At the DFT (PBE) level, ordered W<sub>0.375</sub>Mo<sub>0.625</sub>N (space group No. 8) shows an energy of formation of -0.35 eV per atom.
At the GW (G0W0 from PBE) level, ordered Ga<sub>0.5</sub>Al<sub>0.5</sub>N (space group No. 156) (-2% biaxial strain in the (0001) plane) shows a calculated smallest direct gap of 4.383 eV.
At the DFT (PBE) level, ordered CoGa<sub>0.5</sub>Al<sub>0.5</sub> (space group No. 123) shows a lowest optical phonon at the zone centre (negative if imaginary) of 184.1 cm⁻¹.
According to rev-vdW-DF2, Pb<sub>2</sub>ZnH<sub>6</sub> (space group No. 139) has a density of states at the Fermi level of 0.147 states/eV per atom.
At the DFT (PBE) level, RbAuSe (space group No. 63) (+4.5% shear strain between [001] and [010]) (remark: without LO-TO splitting) shows a top optical phonon of 223 cm⁻¹.
At the PW91 level, WMo (space group Pmmm) (-1.5% biaxial strain in the (100) plane) shows a density of states within about 0.2 eV of the Fermi level of 0.543 states/eV per atom.
At the DFT-LDA level, Li<sub>2</sub>ScAlO<sub>4</sub> (space group No. 164) shows a hole mass (harmonic mean over directions) of 1.056 m_e.
According to HSE06 hybrid DFT, SrTiO<sub>3</sub> (space group No. 38) has a calculated band gap of 3.36 eV. As measured, SrTiO3 (perovskite, Pm-3m) has a band gap of 3.25 eV (indirect).
According to SCAN, Al<sub>6</sub>NP<sub>3</sub>Sb<sub>2</sub> (space group No. 156) (remark: doubtful: it includes the strain energy of another functional's geometry) has an energy of formation of -0.40 eV per atom.
At the r2SCAN meta-GGA level, defect chalcopyrite CdGa<sub>2</sub>Se<sub>4</sub> shows a hole mass (harmonic mean over directions) of 0.363 m_e.
According to SevenNet-l3i5 (machine-learned potential), CoFe (space group No. 187) (-1.5% biaxial strain in the (0001) plane) has a lowest optical phonon at the zone centre (negative if imaginary) of 134.2 cm⁻¹.
At the LAK level, AsSb<sub>3</sub>STe<sub>5</sub> (space group No. 160) (remark: doubtful: the gap is so narrow that the bands may be inverted) shows a mean electron mass of 0.15 electron masses.
At the r2SCAN+rVV10 level, SnReS<sub>4</sub> (space group No. 10) (at 2 GPa) shows a lattice constant a of 5.360 Å, a lattice constant b of 3.361 Å, a lattice constant c of 6.452 Å, a density of 6.197 g/cm³, a mean distance to the nearest neighbour of 2.411 Å and a shortest distance from Sn to its first shell of neighbours of 2.581 Å.
According to DFT-LDA, ordered Ba<sub>0.5</sub>Sr<sub>0.5</sub>Zr<sub>0.5</sub>Ti<sub>0.5</sub>O<sub>3</sub> (space group No. 25) (remark: doubtful) has a hole mass (harmonic mean over directions) of 1.230 m_e.
According to rev-vdW-DF2, CdSnO<sub>2</sub> (space group No. 99) (at 2 GPa) (remark: without LO-TO splitting) has a top optical phonon of 466 cm⁻¹.
According to HSEsol, YScTa2O8 (space group P2) (+1.5% biaxial strain in the (001) plane) has a calculated band gap of 5.70 eV.
According to WC, TiNbN<sub>2</sub> (space group No. 166) has a density of states within about 0.2 eV of the Fermi level of 0.430 states/eV per atom and a mean Fermi velocity of 7.137 10⁵ m/s.
According to rSCAN, lonsdaleite (C) (space group P63/mmc) (at 4 GPa) has a calculated band gap of 3.55 eV. As measured, C (diamond, Fd-3m) at ambient pressure has a band gap of 5.5 eV.
According to PET-OMAD-S (machine-learned potential), ordered Al<sub>0.75</sub>Ga<sub>0.25</sub>P<sub>0.5</sub>As<sub>0.5</sub> (space group No. 42) has a lowest optical phonon at the zone centre (negative if imaginary) of 95.23 cm⁻¹.
At the PET-OMat-S+D3(BJ) (machine-learned potential) level, CdZnO2 (space group P3m1) shows a volume of 14.3 Å³ per atom.
According to CHGNet 0.3.0 (machine-learned potential), L10 FePd (remark: doubtful: it relaxed to a cell whose proportions differ from the given one's by over 8%) has a volume of 13.9 Å³ per atom.
According to PBE+U, SrCaZrTiO6 (space group Pmm2) has a calculated smallest direct gap of 3.169 eV.
According to DFT-LDA, CeAl<sub>4</sub> (space group No. 139) has a density of states within about 0.2 eV of the Fermi level of 1.530 states/eV per atom, a spin polarisation near the Fermi level of 44.47 % and a largest spin moment on one atom of 0.485 μB.
According to PET-OMAD-S (machine-learned potential), Al<sub>2</sub>Pd<sub>3</sub> (space group No. 69) has a volume of 14.1 Å³ per atom.